DFT results

DFT (LDA) predicts that PdCo3Mn4 (P4/mmm) (remark: doubtful: it relaxed to a cell whose proportions differ from the given one's by over 8%) has an orbital moment m_orb of the most strongly magnetic element of 0.019 Bohr magnetons, a Poisson's ratio (Hill) of 0.297, a speed of sound (longitudinal, polycrystalline) of 5.756 km s⁻¹, a S-wave velocity of the polycrystalline material of 3.092 km s⁻¹ and an elastic Debye temperature θ_D of 458.0 K.
DFT-HSE06 predicts that In4GaN5 (I-4) has a computed smallest direct gap of 0.893 eV. Measurements on Ga0.2In0.8N (alloy, P63mc) find a band gap of 0.98 eV (film, 10 K, photoluminescence).
DFT-HSE06 predicts that InZnKCl6 (P312) (remark: doubtful: it includes the strain energy of another functional's geometry) has an E_f of -1.43 eV atom⁻¹.
DFT-r2SCAN gives ordered ScSn0.75Ge0.25 (Pmm2) (-2% strain applied along the [001] axis) a cell length a of 4.052 angstrom, a b-axis length of 4.221 angstrom, a c-axis lattice parameter of 10.46 angstrom, a volumetric mass density of 5.651 g/cm3, an average distance from each atom to its closest neighbor of 2.831 angstrom and a shortest Sn–neighbor distance in the first coordination shell of 2.831 angstrom.
EAM (force field) predicts that Ta2Pt (I4/mcm) has a bulk modulus B_0 of 195 GPa.
DFT-PBEsol gives Ga2Au2HfMg2 (R-3m) a density of electronic states g(E) within roughly 0.2 eV on either side of the Fermi level of 0.380 states/eV per atom.
DFT-PBEsol predicts that V3SiO (Cmcm) has an atomic volume of 11.1 Å³ per atom.
DD-PBE0 gives LaFCl2 (R3m) (under 8 GPa pressure) a computed VBM–CBM gap of 6.12 eV.
DFT-r2SCAN predicts that Zn3Hg2S4Te (R3m) has a reflectivity at 589 nm of 23.71 %, an index of refraction at 589 nm of 2.830, an imaginary refractive index (589 nm) of 0.409, an index of refraction at 193 nm of 2.103 and an imaginary refractive index (193 nm) of 1.956.
WC predicts that a nanosheet of ordered GeS0.5Se0.5 (remark: doubtful: it includes the strain energy of another functional's geometry) has an E_f of -0.20 eV atom⁻¹.
DFT-PBEsol predicts that Pd2Ge (P63/mmc) (remark: doubtful: the cell is unstable against strain in DFT) has an elastic stiffness constant C11 of 211.6 GPa, an elastic stiffness constant C12 of 237.4 GPa, an elastic stiffness constant C13 of 134.7 GPa, an elastic stiffness constant C33 of 225.0 GPa and an elastic stiffness constant C44 of 34.86 GPa.
DFT-PBEsol predicts that MoY2Sr3O9 (P-3m1) (cell parameters taken from Ba3Y2MoO9) has a computed smallest direct gap of 1.928 eV.
DFT-PBEsol predicts that AuCsS2O8 (P-1) has a computed smallest direct gap of 2.052 eV.
DFT (LDA) gives Pt3Ag2IrMo2 (Pmm2) (-3% axial strain along [001] at fixed cross-section) a computed VBM–CBM gap of 0.00 eV.
DFT (LDA) gives Ra2SH2 (I4/mmm) a strong-absorption onset (α = 10 μm⁻¹) of 3.130 eV, a reflectivity at 589 nm of 20.39 %, an index of refraction at 589 nm of 2.646, an imaginary refractive index (589 nm) of 0.043, an index of refraction at 193 nm of 1.508 and an imaginary refractive index (193 nm) of 1.624.
MACE-MPA-0 (machine-learned potential) gives CaF2 (Fm-3m) an atomic volume of 14.1 Å³ per atom. Measurements on CaF2 (Fm-3m) find a volume of 13.59 Å³/atom (298 K, diffraction).